First-principles data

## hexagonal LaBr3 (P63/m), (0001) surface, 15.6 Å film
sX-LDA results
calculated band gap: 4.24 eV
measured: bulk LaBr3 (P63/m): optical gap = 5.4 eV (10 K, synchrotron luminescence excitation spectra)

## Zn₆NiIrBa₂ (R-3m), (11-20) slab, film thickness 13.2 Å
MACE-MPA-0 (machine-learned potential) results
surface energy: 0.84 J/m2

## Sn₂Te₅ (C2/m), (010) slab, film thickness 4.3 Å
BEEF-vdW results
calculated band gap: 1.01 eV

## Nb3Mo5 (Im-3m), neutral Mo vacancy (next to 2 Mo and 6 Nb), 32-atom cell
LDA results
density of states within about 0.4 eV of the Fermi level: 0.679 states/eV per atom

## Au₂RhY (I4/mmm), (100) slab, film thickness 4.0 Å
LDA results
work function: 4.00 eV

## ordered Ga₀.₈Al₀.₂P₀.₆As₀.₄ (R3m), (11-20) slab, film thickness 7.8 Å
HISS+SOC results
ionization potential: 5.99 eV

## CrRb₂H₅ (P4/mmm)
r2SCAN+rVV10 results
remark: not the ground state
largest spin moment on one atom: 2.350 μB

## Zn₂CdSe₃ (P2₁/m)
rVV10 results
volume: 24.2 Å³/atom

## CuTaTi (P4/nmm), (100) slab, film thickness 8.0 Å
HSE06 results
calculated band gap: 0.00 eV

## Pd₄ScAs₂ (P4₂/mnm)
PBEsol results
density of states within about 0.4 eV of the Fermi level: 0.569 states/eV per atom

## Ni6Co2CuIn6 (R-3)
PBEsol results
formation energy: 0.03 eV/atom

## B1 neptunium antimonide
LDA results
density of states within about 0.4 eV of the Fermi level: 3.737 states/eV per atom
spin polarisation near the Fermi level: 94.28 %
largest spin moment on one atom: 3.578 μB
measured: ordered moment = 2.5 μB (NaCl type, for Np)

## Pt₂Mo₂TiTa₃ (I4mm)
PBEsol results
formation energy: -0.44 eV/atom

## lanthanum diselenide (P2₁/c), (001) slab, film thickness 4.2 Å
HISS+SOC results
calculated smallest direct gap: 3.441 eV

## Cu₇Ag (I4/mmm)
PBEsol results
volume: 12.0 Å³/atom

## PtRh, (10-11) slab, ≈9-Å-thick layer, film plane {533} in the underlying cubic frame, outermost Pt exchanged for Co
r²SCAN results
remark: doubtful
work function: 4.82 eV